Calculated properties

We ran HSE06 hybrid DFT on rhombohedral lanthanum indate (LaInO3) (space group R3c, no. 161) and found that its computed least direct gap is 4.37 eV and its computed band gap with spin-orbit coupling is 4.36 eV.
When monoclinic NaTaSiO5 (space group C2/c, no. 15) is calculated with HSE06 hybrid DFT, the computed least direct gap is 5.52 eV.
We ran HSE06 hybrid DFT on orthorhombic Sr5Sn2P6 (space group Pbam, no. 55) and found that its computed least direct gap is 1.04 eV and its computed band gap with spin-orbit coupling is 1.01 eV.
We ran revTPSS on orthorhombic sodium chromate (space group Cmcm, no. 63) and found that its computed least direct gap is 2.93 eV.
When SiS2 (space group P42/nmc) is calculated with r2SCAN meta-GGA, the computed least direct gap is 2.37 eV.
When Ba3Tl2P4 (space group C2/c) is calculated with HSE06 hybrid DFT, the computed least direct gap is 1.26 eV and the computed band gap with spin-orbit coupling is 1.25 eV.
We ran HSE06 hybrid DFT on ZnGa2AlGeN5 (space group P1) and found that its computed least direct gap is 2.95 eV.
When Sc2SnS4 (space group Pnma) is calculated with HSE06 hybrid DFT, the computed least direct gap is 2.04 eV and the computed band gap with spin-orbit coupling is 2.03 eV.
We ran HSE06 hybrid DFT on rhombohedral Cs2Rb2NaSnWO3F9 (space group R3m, no. 160) and found that its computed least direct gap is 5.17 eV and its computed band gap with spin-orbit coupling is 5.17 eV.
We ran r²SCAN+rVV10 on tetragonal K5In4Br9 (space group I4/mmm, no. 139) and found that its computed least direct gap is 1.70 eV.
When orthorhombic bismuth oxyfluoride (BiOF) (space group Pnma, no. 62) is calculated with r²SCAN+D4, the computed least direct gap is 3.36 eV. Experiment gives BiOF (P4/nmm) a band gap of 3.4 eV.
We ran r²SCANh on orthorhombic Sc2Zr3Ir3Cu2Sn2Sb3 (space group Imm2, no. 44) and found that its computed least direct gap is 1.06 eV and its density is 9.00 g/cm³.
We ran HSE06 hybrid DFT on triclinic DyYGaAlO6 (space group P-1, no. 2) (remark: 4f levels left out) and found that its computed least direct gap is 6.88 eV and its computed band gap with spin-orbit coupling is 6.86 eV.
When tetragonal MgZnO2 (space group P4/mmm, no. 123) is calculated with HSE06 hybrid DFT, the computed least direct gap is 4.68 eV and the density is 5.30 g/cm³. Experiment gives MgZnO2 (alloy, P63mc) a band gap of 4.5 eV (film).
We ran HSE06 hybrid DFT on rhombohedral As2Te2S (space group R-3m, no. 166) and found that its computed least direct gap is 1.09 eV.
When triclinic Na6(CO3)2S (space group P-1, no. 2) is calculated with r2SCAN meta-GGA, the computed least direct gap is 2.87 eV.
When Ba4Sb2Te (space group Cc) is calculated with HSE06 hybrid DFT, the computed least direct gap is 1.55 eV and the computed band gap with spin-orbit coupling is 1.36 eV.
When monoclinic Hg3(BF4)2F4 (space group C2/c, no. 15) is calculated with HSE06+D3, the computed least direct gap is 4.18 eV, the computed band gap with spin-orbit coupling is 3.56 eV, the density is 5.62 g/cm³ and the energy above competing phases is -1 meV/atom.
We ran HSE06 hybrid DFT on tetragonal Sr3ZnTe4 (space group P-42_1c, no. 114) and found that its computed least direct gap is 2.35 eV, its computed band gap with spin-orbit coupling is 2.09 eV, its density is 5.24 g/cm³ and its energy above competing phases is 148 meV/atom.
When LiRuO3 (space group C2/m) is calculated with HSE06 hybrid DFT, the computed least direct gap is 2.58 eV.
We ran HSE06 hybrid DFT on tetragonal BeAlCrO4 (space group P4_122, no. 91) and found that its computed least direct gap is 5.68 eV.
We ran HSE06 hybrid DFT on monoclinic LuPuO4 (space group C2/m, no. 12) and found that its computed least direct gap is 1.84 eV.
We ran HSE06 hybrid DFT on Zn3WN4 (space group I-42m) and found that its computed least direct gap is 3.53 eV, its computed band gap with spin-orbit coupling is 3.33 eV, its density is 7.39 g/cm³ and its energy above competing phases is 13 meV/atom. As measured, Zn3WN4 (Pmn21) has a band gap of 4.0 eV (powder, diffuse reflectance).